* TiNbGeSi3 (space group #5): GGA-PBEsol volume 14.5 A^3/atom
* WMo3Se4Te4 (space group #156), substitutional S impurity at the Te site (STe) (site 2 of 4), 1 in 12: rVV10 cell length a 3.455 Å, c-axis length 27.36 Å, ⟨d⟩ from the doped site to its 3 NNs 2.440 Å, volume change per atom -1.188 %
* Li2O (space group Fm-3m): GGA-PBEsol εs 7.3; vs expt.: static permittivity = 8.1 (single crystal, 298 K)
* SnPtS4 (space group #12): LDA mh* (harmonic average over directions) 0.506 m₀
* ZrTi3O8 (space group Cm), N substituting for O (site 1 of 8), 1 in 24: GGA-PBEsol substitution energy 4.96 eV
* LiPd2Sn (space group #225), substitutional Pt impurity at the Pd site (PtPd), 1 in 16: AM05 DOS near EF (about ±0.4 eV) 0.404 states/eV per atom
* Nd2CuO4 (space group I4/mmm), (100) surface, 3.9 Å film: GGA-PBEsol surface energy 1.09 J/m2
* PdPtTe2 (space group #164): PET-OMAD-S (machine-learned potential) lowest optical-branch frequency at the BZ center (negative for an imaginary mode) 65.12 cm^-1
* NiSe (nickel selenide) (space group #129), two-dimensional structure, 1 layer: PBE+D3(BJ) (remark: doubtful) cleavage energy 0.78 J/m2
* ordered Sc0.5Al0.5N (11-20) (space group #156), 10.0 Å film: LDA (remark: doubtful: it includes the strain energy of another functional's geometry) surface energy 1.68 J/m2
* Si6C5Ge (space group #1): r²SCAN DOS near EF (about ±0.4 eV) 0.074 states/eV per atom
* CdMnTe2 (space group #149): LDA (remark: not the ground state) DOS near EF (about ±0.4 eV) 0.485 states/eV per atom, spin polarization near the Fermi level -7.20 %, max. atomic spin moment ms 4.048 Bohr magnetons
* ZnSiN2 (zinc silicon nitride) (space group #160), substitutional O impurity at the N site (ON) (next to 3 Si and 1 Zn), 1 in 14: r²SCAN (remark: doubtful) total magnetization of the cell 0.435 Bohr magnetons, max. atomic spin moment ms 0.014 Bohr magnetons
* Fe5Ni (010) (space group #65), 5.9 Å film: GGA-PBEsol DOS near EF (about ±0.2 eV) 0.974 states/eV per atom, spin polarization near the Fermi level -31.80 %, max. atomic spin moment ms 2.724 Bohr magnetons
* Fe3Ni (space group Fm-3m), neutral Fe vacancy (next to 4 Fe and 4 Ni), 32-atom cell, Fe-rich: rSCAN (remark: doubtful: it includes the strain energy of another functional's geometry) E_f 1.57 eV
* AlIn3PAs2Sb (space group #38): r²SCAN D_calc 6.198 g/cm³, mean distance to the closest neighbouring atom 2.705 Å, cell length a 3.930 Å, b 8.125 Å, c-axis length 11.31 Å, average nearest-neighbor distance around In (CN = 6) 2.875 Å
* Sn2AsPCl2 (space group Pm), sheet, 1 layer: r2SCAN+D3(BJ) (remark: doubtful) electron affinity χ 4.06 eV
* galena (PbS) (space group Fm-3m), (110) surface, 6.3 Å film: GGA-PBEsol WF 4.31 eV; vs expt.: PbS (Fm-3m): work function = 4.8 eV
* TaMoCN (space group #187), neutral Mo-on-Ta antisite defect (MoTa) (next to 6 N), 32-atom cell, from the pure elements: r²SCAN E_f 0.77 eV
* Ga2AlAs3 (space group Imm2), (100) surface, 4.0 Å film: LDA (remark: doubtful: it includes the strain energy of another functional's geometry) surface energy 0.69 J/m2
* TiGeO4 (space group Cmmm): vdW-DF-cx theoretical lowest direct bandgap 1.270 eV
* K2TaNbO6 (space group #123), neutral H interstitial (H_{i}), 40-atom cell: GGA-PBE (remark: doubtful) total magnetization of the cell 0.403 Bohr magnetons, max. atomic spin moment ms 0.125 Bohr magnetons
* WMoS2Se2 (space group #8): LDA theoretical E_gap 0.70 eV; vs expt.: WMoS2Se2 (alloy, P63/mmc): optical gap = 1.74 eV (nanostructure, UV-Vis absorbance)
* ordered InTe0.5Se0.5 (space group #160), two-dimensional structure, 1 layer: r2SCAN+D4 E_form -0.50 eV per atom
* MgCdZn2Sn2O8 (space group #12): SevenNet-l3i5 (machine-learned potential) K0 135 GPa
* W2Nb2Se3STe4 (space group #156): rVV10 theoretical E_gap 0.00 eV
* LaBiS3 (11-20) (space group #156), 9.2 Å film: HSE06@PBE ionization potential (IP) 5.71 eV
* BeGeAs2 (11-20) (space group #160), 5.7 Å film: r²SCAN theoretical E_gap 0.00 eV
* Mn3O4 (manganese(II,III) oxide) (space group #141), substitutional N impurity at the O site (NO), 1 in 16: r²SCAN (remark: not the ground state) total magnetization of the cell 51 Bohr magnetons, max. atomic spin moment ms 3.961 Bohr magnetons
* Mg2Cd3Te5 (space group R3m), (11-20) surface, 9.2 Å film: GGA-PBEsol mean distance to the closest neighbouring atom 2.757 Å, slab thickness between the outermost nuclei 7.402 Å, separation of the closest pair of atoms 2.741 Å
* ordered W0.75Mo0.25O3 (space group #75), neutral W vacancy (VW) (site 2 of 3), 32-atom cell: r²SCAN max. atomic spin moment ms 1.373 Bohr magnetons
* HfZrO4 (space group P-4m2), F substituting for O (next to 2 Zr), 6.25% F: GGA-PBE max. atomic spin moment ms 0.165 Bohr magnetons